First-principles data

linear response in PBEsol predicts that cubic Ni-Zr-Al compound Ni2ZrAl [Fm-3m, No. 225] has an electron-phonon coupling constant λ of 0.91.
linear response in PBEsol predicts that cubic La-Al compound La3Al [Pm-3m, No. 221] has an electron-phonon coupling constant λ of 1.64. When it is measured, the electron–phonon coupling constant is 0.88 (single crystal, by McMillan's formula, McMillan equation).